First-principles data

r²SCAN predicts that trigonal Ti3C2N (No. 164) has a volume per atom of 9.9 A^3/atom. r²SCAN gives Sc3InO6 (Ibca) a crystallographic density Dx of 4.70 g/cm3 and an E_coh per atom of 6.48 eV/atom. r²SCAN predicts that a neutral Al vacancy in Ni7PdAl2 (P4/m) has a change in total cell magnetization due to one vacancy of 1.56 μ_B. r²SCAN gives Ni2Si3 (P63/mmc) a compression modulus of 172 GPa. r²SCAN gives inverse spinel magnesium indium oxide (101) (No. 74) an E_surf of 1.65 J/m2. HSE06+D3 gives rhombohedral magnesium sulphide (MgS) (No. 160) a net magnetic moment μ of 0.00 μB/atom. rev-vdW-DF2 gives PtBr2F2 (Pmna) a volume per atom of 18.9 A^3/atom. In experiments on BaTi6O13 (P-1), the volume is 11.44 Å³/atom (diffraction). r²SCAN predicts that BaTi6O13 (P-1) has a volume per atom of 11.5 A^3/atom.